r2SCAN predicts that Ti3MoAl4 (C2) has a density of states within about 0.2 eV of the Fermi energy of 0.793 states/eV per atom.

r2SCAN predicts that Mg3ZnO4 (P-6m2) (+1% uniaxial strain along [11-20]) has an average κ_L at room temperature of 29.46 W/m·K, a κ_ph(300 K) perpendicular to the c axis of 27.54 W/m·K, a c-axis κ_lat at room temperature of 33.30 W/m·K and an orientation-averaged phonon thermal conductivity at room temperature for isotopically pure material of 30.71 W/m·K.

HSE06 gives alpha-Sn (Fd-3m) (at 2 GPa) a computed E_g of 0.00 eV. Measurements on Sn (α (gray tin), Fd-3m) at ambient pressure find a band gap of 0.0 eV (zero-gap).

PET-OMAD-S (machine-learned potential) predicts that cubic Al4N3P (P-43m, cubic) has an E_f of -0.98 eV per atom.

HSE06 gives rhombohedral CoPtO2 (R-3m, rhombohedral) ((0001)-plane biaxial strain: -1.2%) a computed E_g of 0.00 eV. Measurements on unstrained CoPtO2 (delafossite 3R, R-3m) find a band gap of 0 eV (metallic, no gap).

PBEsol gives tetragonal CdLi2SiTe4 (I-42m, tetragonal) (remark: doubtful) an ε(0) of 9.8.

PBEsol predicts that wurtzite Si0.5Ge0.5 (P6_3mc, hexagonal) (pressure: 6 GPa) has a cell volume per atom of 19.9 Å³/atom.

mBEEF gives Sc2SbSe (P4/mmm) a density of states within about 0.2 eV of the Fermi energy of 0.466 states/eV per atom and a mean magnitude of the group velocity on the Fermi surface of 5.435 10⁵ m/s.

r2SCAN predicts that hexagonal MoZrC2 (P6_3/mmc, hexagonal) has a density of states within about 0.2 eV of the Fermi energy of 0.033 states/eV per atom.

G0W0+BSE gives triclinic AlGaMgSeSTe2 (P1, triclinic) ((010)-plane biaxial strain: +0.5%) a refractive index at 589 nm including excitonic effects of 2.713.

r2SCAN predicts that trigonal Co3Fe2Si (P-3m1, trigonal) has a cell volume per atom of 11.2 Å³/atom.

HSE06 gives cubic AlNi4Ge3 (Im-3m, cubic) a density of states within about 0.2 eV of the Fermi energy of 0.236 states/eV per atom.

PBEsol predicts that tetragonal InPd3Mg4 (P4/mmm, tetragonal) has a cell volume per atom of 16.9 Å³/atom.

PBEsol predicts that orthorhombic Fe3Ru3TiHf2Si3 (Imm2, orthorhombic) has a bulk modulus B_0 of 242 GPa.

r2SCAN gives rhombohedral ordered MgMnS1.5Se0.5 (R3m, rhombohedral) (remark: not the ground state; doubtful) a conduction-band effective mass of 1.86 mₑ.

PBE0 gives tetragonal B3As2Sb (I-4m2, tetragonal) (pressure: 2.5 GPa) a computed E_g of 2.19 eV.